We ran PBEsol on Cu₂TlAlSe₄ [I4̄, #82] and found that its second-order elastic constant C44 is 32.30 GPa, its VRH Poisson's ratio is 0.338, its longitudinal wave velocity of the polycrystalline aggregate is 3.949 km/s, its vt (polycrystal) is 1.953 km/s and its ΘD (elastic) is 229.1 K.

We ran LDA on CuInSn [F4̄3m, #216] and found that its bulk modulus B is 83 GPa.

We ran r2SCAN on SrRh₂Sn₂ [I4/mmm, #139] and found that its density of states N(E) averaged over approximately EF ± 0.2 eV is 0.364 states/eV per atom, its ħω_p (directional average) is 3.886 eV, its in-plane Drude plasma frequency is 3.427 eV, its intraband plasma energy for polarisation parallel to the c axis is 4.670 eV, its ⟨ρλ⟩ (orientational average) is 21.52 10⁻¹⁶ Ω m² and its (ρλ)_ab is 23.85 10⁻¹⁶ Ω m².

When AlYZn₄ [P6/mmm, #191] is calculated with HISS (remark: without LO-TO splitting), the highest optical phonon frequency at Γ is 222 1/cm.

We ran HSE06 on ordered Sn₀.₂₅Si₀.₂₅Ge₀.₅ [Pmm2, #25] (uniaxial strain ∥ [100]: -1.6%) and found that its E_strain is 2.517 meV atom⁻¹ and its longitudinal stress in uniaxial tension (+) or compression (−) is -2.064 GPa.

When Nb₂Co [I4/mcm, #140] (biaxially strained by -1.5% in the (110) plane) is calculated with HSE06, the density of states N(E) averaged over approximately EF ± 0.2 eV is 0.587 states/eV per atom, the E_strain is 4.179 meV atom⁻¹ and the mean in-plane normal stress in the tension-positive convention is -3.238 GPa.

We ran PBEsol on Ca₂CrMoO₈ [I4̄m2, #119] and found that its vt (polycrystal) is 2.863 km/s and its ΘD (elastic) is 395.5 K.

When Pb4SSe3 [R-3m] is calculated with PET-OMat-S (machine-learned potential) (remark: without LO-TO splitting), the highest optical phonon frequency at Γ is 192 1/cm.

We ran HSE06+D3 on CaAgSeCl [R3̄m, #166] (biaxially strained by +1.5% in the (0001) plane) (remark: without LO-TO splitting) and found that its highest optical phonon frequency at Γ is 251 1/cm.

When SbSeCl [P3m1, #156] is calculated with PBE0, the calculated energy band gap is 1.98 eV.

When YAu₃B₂ [P6/mmm, #191] is calculated with r2SCAN+SOC, the calculated energy band gap is 0.00 eV.

We ran PBEsol on ErZrTi₂P₂ [I4mm, #107] and found that its formation enthalpy is -1.17 eV/atom.

We ran HSE06 on Ga₄B₃P₇ [R3m, #160] (at the lattice parameters of Ga₄B₃As₇) and found that its calculated smallest valence-to-conduction band gap at the same k-point is 1.470 eV.

We ran SCAN+rVV10 on Ti₃Pt₃Ge₂Si [P3m1, #156] and found that its formation enthalpy is -1.20 eV/atom.

We ran rVV10 on Ag₂WS₄ [I4̄2m, #121] and found that its volume is 24.7 Å3/atom.

We ran HSE06 on Mg₆TlGaN [F4̄3m, #216] and found that its density of states N(E) averaged over approximately EF ± 0.4 eV is 0.349 states/eV per atom, its highest Γ-point phonon frequency of the simulation cell is 457.4 1/cm and its enthalpy of mixing ΔH_mix from the Fm3̄m end members Mg₆Tl₂N and Mg₆Ga₂N is 5.488 meV atom⁻¹.

Measurements on BaCO3 (Pnma) find a volume of 15.23 Å³/atom (298 K, diffraction). We ran r2SCAN on BaCO3 [R32] and found that its volume is 17.0 Å3/atom.

We ran evGW0@r2SCAN on RbNaTe [P4/nmm] and found that its calculated energy band gap is 3.78 eV.

We ran r2SCAN on SrAgO₂ [P4/mmm, #123] (uniaxial strain ∥ [001]: +0.8%) and found that its lowest optical-branch frequency at the BZ center (negative for an imaginary mode) is 97.84 1/cm.

When ordered LaPtI₀.₅Br₀.₅ [C2/m, #12] is calculated with HSE06+D3(BJ) (remark: doubtful: it includes the strain energy of another functional's geometry), the enthalpy of mixing ΔH_mix from the P3̄m1 end members LaPtI and LaPtBr is 3.004 meV atom⁻¹.

When BaCaMo2O8 [I-4] is calculated with r2SCAN, the calculated density is 4.622 g cm⁻³, the average nearest-neighbor distance is 1.913 angstrom, the cell length a is 5.443 angstrom, the unit-cell edge length c is 12.06 angstrom, the average bond length from Ba to its 8 closest atoms is 2.690 angstrom and the average bond length from Ca to its 8 closest atoms is 2.553 angstrom.

When Mg₂ScCu₃ [P4/mmm, #123] is calculated with vdW-DF-cx, the formation enthalpy is -0.14 eV/atom.

When Ra₂SrWO₆ [C2/m, #12] is calculated with r2SCAN, the formation enthalpy is -2.94 eV/atom.

We ran r2SCAN on Au₃Ga₂B [Pmm2, #25] and found that its volume is 16.3 Å3/atom.